Calculated properties

When WMnN2 (No. 160) is calculated with r2SCAN, the net spin moment is 0.00 μB per atom.
When the (11-20) face of Fe9Si (No. 166) is calculated with r2SCAN, the surface formation energy is 2.43 J m⁻².
When the (001) face of Mn2Zn6As2Te5 (No. 119) is calculated with r²SCAN+rVV10, the surface formation energy is 0.59 J m⁻².
When ZnTa2Zr (No. 129) is calculated with r2SCAN, the theoretical bandgap is 0.00 eV.
When Al8Ni8Mg17SiO17 (No. 123) is calculated with r2SCAN, the modulus of elasticity in shear is 113 GPa and the E is 276 GPa.
We ran DD-RSH-CAM with spin-orbit coupling on InLi3P2 (No. 122) and found that its theoretical bandgap is 2.25 eV. In experiments on InLi3P2 (I41/acd), the band gap is 1.99 eV (powder, UV-Vis reflectance).
When Fe6YCa2As6 (No. 139) (double counting: fixed, bands: pbesol, kelvin: 600) is calculated with PBEsol+DMFT at 600 K with a fixed double counting, paramagnetic, the energy gap from paramagnetic DMFT is 0.0 eV, the DMFT mass enhancement is 2.69, the electronic specific heat coefficient γ per formula unit from dynamical mean-field theory is 136.1 mJ/(mol K²), the largest persistent on-site moment along one axis in the paramagnetic DMFT solution is 1.36 μB and the largest instantaneous local magnetic moment along one axis from DMFT is 2.16 μB.
When Be4Cr2WB4 (No. 139) is calculated with r2SCAN, the bulk modulus is 204 GPa.
We ran r²SCAN+rVV10 on RuY2O6 (No. 15) and found that its site magnetic moment (max.) is 0.85 μB, its saturation magnetic polarisation J_s is 0.00 T and its FM stabilisation energy against the most favourable competing order is -13 meV per magnetic atom.
When SnHgPd (No. 216) is calculated with r2SCAN, the volume is 22.2 Å3/atom.
We ran r2SCAN on AlCoB (No. 119) and found that its volume is 9.6 Å3/atom.
When AsSe2 (No. 5) is calculated with G0W0 from r²SCAN (with r²SCAN's spin-orbit coupling added), the theoretical direct QP gap (G₀W₀+SOC) is 1.83 eV and the smallest vertical gap minus band gap by single-shot GW including spin-orbit effects is 0.12 eV.
When Zr5B3 (No. 63) is calculated with r2SCAN, the enthalpy of formation is -0.52 eV/atom.
We ran r2SCAN on MnMo2Hf (No. 1) and found that its enthalpy of formation is -0.07 eV/atom.
When SnSb2Se3S (No. 71) is calculated with r²SCAN+rVV10, the net spin moment is 0.00 μB per atom.
We ran r2SCAN on Ta3CoB4 (Amm2) and found that its theoretical density is 12.85 g/cm³, its energy relative to competing phases is 79 meV per atom, its energy of cohesion is 7.35 eV/atom and its electronic DOS g(E_F) is 0.32 per eV per atom.
When Ru2Al2CaSr3O12 (No. 134) is calculated with r2SCAN, the stabilization energy of the most stable spin configuration found, collinear or not, relative to the trial's own configuration is 15.7 meV per magnetic atom, the energy gain of noncollinear order at fixed geometry is 0.0 meV per magnetic atom, the noncollinear (NCL) energy gain ΔE vs. the lowest collinear (CL) state is 0.0 meV per magnetic atom, the energy gain of noncoplanar order over the lowest coplanar or collinear state is 0.0 meV per magnetic atom, the ΔE = E(FM) − E(lowest order, noncollinear included) is 93 meV per magnetic atom and the magnetisation μ₀M with spins free to rotate is 0.00 T.
When Ag5S3 (No. 63) is calculated with r²SCAN+rVV10, the volume is 19.7 Å3/atom.
When the (101) face of Bi4Ag4Sr3Ba (No. 12) is calculated with r²SCAN+rVV10, the surface formation energy is 0.74 J m⁻².
We ran r2SCAN on LuNbGe (Pnma) and found that its theoretical density is 9.41 g/cm³, its energy of cohesion is 5.51 eV/atom and its electronic DOS g(E_F) is 0.587 per eV per atom.
When In3ScSe6 (No. 156) is calculated with r²SCAN+rVV10, the volume is 27.3 Å3/atom.
When the (010) face of α-As2Se3 is calculated with r²SCAN+D4, the surface formation energy is 0.15 J m⁻².
When SrCa3Ti3VN8 (Pmm2) (double counting: fixed, bands: pbesol, kelvin: 600) is calculated with PBEsol+DMFT at 600 K with a fixed double counting, the magnetic-ion contribution to the states at the poorer edge of the DMFT gap (0 if there is no gap or a wide band sets it) is 0.00 %.
When the (110) surface of BiNbReO6 (Pna21) is calculated with r2SCAN, the surface formation energy is 0.88 J m⁻².
When Zr2SiO6 (No. 15) is calculated with r2SCAN, the net spin moment is 0.00 μB per atom.
When Ni2Zn2O5 (No. 35) is calculated with r²SCAN+U, the volume is 9.9 Å3/atom.
We ran r2SCAN on Ga3Co2Fe3 (No. 160) and found that its site magnetic moment (max.) is 2.93 μB, its saturation magnetic polarisation J_s is 1.19 T, its modulus of the electron spin polarization P(E_F) is 41 % and its FM stabilisation energy against the most favourable competing order is 12 meV per magnetic atom.
When rhombohedral Bi2Te3 is calculated with HSE06, the theoretical bandgap is 0.86 eV. When it is measured, the band gap is 0.13 eV (298 K).
We ran r2SCAN on Zn2Cu3O5 (No. 3) and found that its volume is 11.2 Å3/atom.
We ran r2SCAN on Ni7LuO12 (No. 204) and found that its site magnetic moment (max.) is 0.92 μB, its saturation magnetic polarisation J_s is 0.45 T, its modulus of the electron spin polarization P(E_F) is 53 % and its FM stabilisation energy against the most favourable competing order is 5 meV per magnetic atom.
When NaSrBiSe3 (C2/m) is calculated with r2SCAN, the volume is 28.4 Å3/atom.
When Pt6InTe10 (P63/mmc) (no spin) is calculated with r²SCAN+rVV10, the volume is 24.3 Å3/atom.